Computed values

- D0a TaNi$_{3}$, -3.6% uniaxial strain parallel to [010]: EAM (force field) volume per atom 11.8 A^3/atom; vs measured: unstrained TaNi3 (Pmmn): volume = 12.22 Å³/atom (diffraction)
- rhombohedral indium gallium zinc oxide [R3m, rhombohedral], -3.6% uniaxial strain parallel to [0001]: DFT-PBEsol calculated electronic band gap 1.26 eV; vs measured: unstrained InGaZnO4 (phase not stated): band gap = 3.4 eV
- monoclinic ordered PtGe$_{0.25}$Si$_{0.75}$ [Pm, monoclinic]: AM05 (remark: doubtful: it includes the strain energy of another functional's geometry) enthalpy of formation -0.67 eV per atom
- tetragonal ordered Cd$_{0.5}$Hg$_{0.5}$S [P$\bar{4}$m2, tetragonal], [110], [001] shear strain component = +4.5%: PBE+D3(BJ) lowest q = 0 optical phonon frequency ν$_{opt}$ (minus sign if imaginary) 30.09 cm^-1